First-principles data

We ran r2SCAN on Y2Ti(AsF6)4F6 [C2/m] and found that its V/N is 14.3 Å³ per atom.
We ran r2SCAN on W3TeS5 [P31m] and found that its V/N is 20.3 Å³ per atom.
We ran r²SCAN+rVV10 on hexagonal HgAl₂Se₂ [P-6m2] and found that its V/N is 26.7 Å³ per atom.
We ran r2SCAN on orthorhombic Ra₂GeO₄ [Pnma] and found that its V/N is 18.1 Å³ per atom.
When triclinic Li₆TlSn₈Br₂₄ [P-1] is calculated with HSEsol, the V/N is 30.6 Å³ per atom.
When rhombohedral Zr₁₃Nb₆C₁₈O₂ [R-3m] is calculated with r2SCAN, the V/N is 12.4 Å³ per atom.
When rhombohedral MoO₃ [R-3] is calculated with r²SCAN+U, the V/N is 13.5 Å³ per atom. Measurements on MoO3 (Pnma) find a volume of 12.69 Å³/atom (diffraction).
When rhombohedral Lu₃Hf₂N₅ [R-3m] is calculated with r2SCAN, the V/N is 12.4 Å³ per atom.